First-principles data

Compound	Space group	Case	expt.	Theory	Calculated smallest direct gap [eV]
Ga4As3P	P-43m	-	Ga4As3P (alloy, F-43m): band gap = 1.72 eV (film, photoluminescence)	DFT (PBE)	0.479
Zr5SnBa4O15	Cmmm	-	-	DFT (PBE)	3.129
PbGeO2	Cm	under an applied pressure of 2 GPa	-	HSE06@PBE	2.234
Sn3Si5	C2/c	-1.2% uniaxial deformation along [100]	-	PBE0@PBE	1.691
Pb6SeTe5	P-3m1	+2% strain along [11-20], no Poisson relaxation	-	r2SCAN meta-GGA	1.001
wurtzite GaSb	-	-	GaSb (P63mc): band gap = 0.84 eV (nanostructure, monochromated valence EELS onset)	PBE0	0.978
K2Al2SO3	R-3m	-	-	PBE0@PBE	4.820
BeNaSb	P63/mmc	ε_biax = -0.8% in the (0001) plane	-	GW (G0W0@PBE)	2.187
InSbS3	-	sheet	-	HSE06@PBE	2.017
ZrHfCl8	P2	-	-	DFT-LDA	3.486
GeZnO2	P4mm	-	-	PBE0@PBE	3.350
w-BN	P63mc	-	BN (hexagonal (h-BN), P63/mmc): smallest direct gap = 6.4 eV (film, 300 K, photocurrent spectroscopy)	WC	8.234